When CsPbSnCl5 [Fmmm] is calculated with PBE0, the calculated band gap is 4.76 eV.
When SnMgO2 [P4/nmm] is calculated with PBE0, the calculated band gap is 3.49 eV.
When MoVNb2Ta2N6 [P-6] (+3% uniaxial strain along [0001], other dimensions held) is calculated with DFT (PBEsol), the calculated band gap is 0.00 eV.
We ran HSE06@PBE on Na3ClI2 [P-3m1] (+3% biaxial strain in the (0001) plane) and found that its calculated band gap is 4.27 eV.
When ordered Hf0.25Ti0.75N [Cmmm] (+3% biaxial strain in the (100) plane) is calculated with TPSS, the calculated band gap is 0.00 eV.
When MoNbAs2 [P-6m2] is calculated with AM05, the calculated band gap is 0.00 eV.
Measurements on TaNO (P21/c) find a band gap of 2.37 eV (powder, optical). We ran HSE06@PBE on β-TaNO and found that its calculated band gap is 3.30 eV.
We ran rev-vdW-DF2 on SnPbCs4Se6 [Cm] (+1% biaxial strain in the (001) plane) and found that its calculated band gap is 1.00 eV.
Measurements on Mo0.5W0.5S2 (alloy, P63/mmc) find a band gap of 1.4 eV (photoluminescence at ambient conditions). We ran MS2 on ordered Mo0.5W0.5S2 [P-6m2] and found that its calculated band gap is 1.03 eV.
We ran HSE06@PBE on Li8PbO6 (octalithium plumbate) [R-3] (+4.5% shear strain between [1-100] and [0001]) and found that its calculated band gap is 4.01 eV.
We ran DFT (PBEsol) on Mn3Se2 [P4mm] and found that its calculated band gap is 0.00 eV.
When SrZrO3 (strontium zirconium trioxide) [Pm-3m] (at 20 GPa) is calculated with DFT (PBEsol), the calculated band gap is 3.47 eV.